Calculated properties

1. SSeSn (I212121): LDA (VWN) calculated band gap 1.1 eV [experiment: SSeSn (alloy, P-3m1): band gap 1.59 eV (nanostructure, diffuse reflectance)]
2. gallium antimonide, at 3 GPa: GLLB-SC calculated band gap 0.8 eV [experiment: GaSb (sphalerite, F-43m) at ambient pressure: band gap 0.72 eV]
3. zinc-blende GaAs (F-43m), -1% uniaxial strain along [001]: HSE06@PBE calculated band gap 0.8 eV [experiment: unstrained GaAs (zincblende, F-43m): band gap 1.43 eV]
4. hexagonal lanthanum oxide (P-3m1), +3% (0001) biaxial strain: revPBE calculated band gap 3.6 eV [experiment: unstrained La2O3 (P-3m1): band gap 5.5 eV (optical edge)]
5. ordered Sn0.5Ge0.5Se (Pmc21): HSE06@PBE calculated band gap 1.0 eV
6. titanium monoselenide (P63/mmc), +2.4% (0001) biaxial strain: rev-vdW-DF2 calculated band gap 0.0 eV
7. Hf3ZrO8 (Amm2), +1.6% biaxial strain in the (001) plane, other dimensions held: HSE06@PBE calculated band gap 6.1 eV
8. ordered Si0.5Ge0.5 (R-3m), +2% uniaxial strain parallel to [11-20]: HSE06@PBE calculated band gap 0.8 eV [experiment: Si0.5Ge0.5 (alloy, amorphous): optical gap 1.45 eV (film, hydrogenated a-Si,Ge:H, about 50 at.% Ge, glow discharge, Tauc plot)]
9. Al2SeS (R3m): PBE+D3(BJ) calculated band gap 1.3 eV
10. cadmium fluoride (P42/mnm): GW (G₀W₀@PBE) calculated band gap 5.5 eV [experiment: CdF2 (Fm-3m): optical gap 8.0 eV (reflection spectroscopy)]
11. GaAl2Sb3 (Cm), Cm order: mBJ calculated band gap 1.1 eV
12. GeSiN2O (Cc), -3% biaxial strain in the (010) plane: HSE06@PBE calculated band gap 5.8 eV
13. ordered AlP0.25As0.75 (Amm2), same cell size and shape as Ga4PAs3: PBE calculated band gap 1.3 eV
14. AuBr (P42/ncm), +1% uniaxial strain along [100]: HSE06@PBE calculated band gap 2.4 eV
15. ordered Zr0.5Hf0.5O2 (P-4m2), +1% (001) biaxial strain: HSE06@PBE calculated band gap 6.1 eV
16. AgF3Li2 (P-3m1): RPBE+D3 calculated band gap 2.1 eV